Crystal	Space group	System	Functional	Remark	Result	lab value
rhombohedral ScIr2Ga4	R-3m	(0001) slab, 13.8 Å film	vdW-DF-cx	-	WF 4.13 eV	-
monoclinic TlFeSe2	C2/m	-	SevenNet-l3i5 (machine-learned potential)	not the ground state; doubtful: it relaxed to a cell whose proportions differ from the given one's by over 8%	cell volume per atom 27.0 Å³ per atom	volume = 25.75 Å³/atom (diffraction)
orthorhombic MgSc6Ir5	Immm	(001) slab, 13.7 Å film	PBEsol	-	WF 3.82 eV	-
β-TiCu4	-	(001) slab, 19.2 Å film	PET-OMAD-S (machine-learned potential)	-	surface energy 2.06 J m⁻²	-
hexagonal TaNbPd6	P-6m2	-	PBEsol	-	heat of formation -0.47 eV/atom	-
trigonal Zr10ZnCdPb6	P-31m	-	r2SCAN	-	electronic DOS in a window of about ±0.4 eV centered on the Fermi energy 0.702 states/eV per atom; mixing energy relative to Zr5CdPb3 and Zr5ZnPb3 in the P63/mcm structure 3.805 meV per atom	-
SbSe2	P-3m1	sheet, 1 layer	HSE06+D3(BJ)	-	WF 5.43 eV	-
tetragonal Rh4CuZnGa2	P4/mmm	Zn_Rh[0], 32-atom cell, from the pure elements	r2SCAN	-	defect formation enthalpy ΔHf 0.43 eV	-
RbScO2	-	(110)-oriented slab, about 10 Å thick (on the ordered crystal's own axes), with K for the outermost Rb	HSE06	-	ionization energy 5.35 eV	-
B1 PbS	-	Ge_S, 1 in 16	LDA	doubtful	total magnetic moment per cell 0.198 μ_B; largest local spin magnetic moment μ_spin 0.022 μ_B	-
rhombohedral RuPdSi4	R-3m	-	r2SCAN	-	heat of formation -0.25 eV/atom	-
Cu3AsS4	I-42m	-	LDA	-	electronic DOS in a window of about ±0.4 eV centered on the Fermi energy 0.240 states/eV per atom	-
tetragonal Co2Pt	I41/amd	(001) slab, 16.4 Å film	PBEsol	-	electronic DOS in a window of about ±0.2 eV centered on the Fermi energy 1.214 states/eV per atom; largest local spin magnetic moment μ_spin 1.961 μ_B	-
trigonal MnPt2Ni9	P-3m1	(0001) slab, 12.4 Å film	r2SCAN	-	calculated Eg 0.00 eV	-
orthorhombic Sr3Bi2O	Cmcm	-	HISS	-	electronic DOS in a window of about ±0.4 eV centered on the Fermi energy 0.136 states/eV per atom	-
hexagonal Hf6RhSn2	P-62m	Sc_Hf (13-fold site), 1 in 18	BLYP	-	electronic DOS in a window of about ±0.4 eV centered on the Fermi energy 0.900 states/eV per atom	-
V2W6CN7	P3m1	P substituting for N (site 7 of 7), 14.3% P	vdW-DF3-opt1	-	electronic DOS in a window of about ±0.4 eV centered on the Fermi energy 0.448 states/eV per atom	-
monoclinic Sn2TeSe6	C2/m	free-standing 2D crystal, 1 layer	TASK	-	calculated Eg 1.02 eV	-
rhombohedral SnS2	R-3m	Mg_Sn (site 1 of 2), 1 in 12	HSE06	doubtful: it includes the strain energy of another functional's geometry	substitution energy 1.67 eV	-
rhombohedral Li7NbO6	R3	V_Li[0] (site 2 of 3), 28-atom cell, from the pure elements	PET-OMat-S+D3(BJ) (machine-learned potential)	-	defect formation enthalpy ΔHf 3.87 eV	-
trigonal InGa2AlP4	P3m1	V_Ga[0] (site 1 of 2), 32-atom cell	r2SCAN	doubtful: the moment doesn't fit the electron count, so bands are partly filled on this k-mesh	calculated largest energy gap near the Fermi level 1.011 eV; calculated highest occupied to lowest unoccupied eigenvalue gap 0.000 eV	-
cubic Rb2NaRuF6	Fm-3m	(110) slab, 9.0 Å film	PBEsol	-	electronic DOS in a window of about ±0.2 eV centered on the Fermi energy 0.634 states/eV per atom; degree of spin polarisation around EF -98.88 %; largest local spin magnetic moment μ_spin 0.736 μ_B	-
trigonal YScPd2Ga2	P-3m1	-	r2SCAN	-	cell volume per atom 18.6 Å³ per atom	-
tetragonal Y5Te	P4/mmm	(110) slab, 8.0 Å film	HSE06	-	WF 2.95 eV	-